Simulation summary

a Pourbaix diagram (r2SCAN, with tabulated energies of ions and oxides) run on quadruple perovskite CaCu3Mn4O12 in Im-3, pH: 14, window: potential finished: worst-case Pourbaix instability (pH = 14, E = 0.8 to 1.4 V) = 0.06 eV per atom, peak proportion of atoms other than oxygen and hydrogen passing into solution or the gas phase in the 0.8 to 1.4 V window at pH 14 = 100 %, volume of oxygen-bearing solid products relative to the original volume at the maximum Pourbaix decomposition energy (pH 14, 0.8 to 1.4 V) = 0.0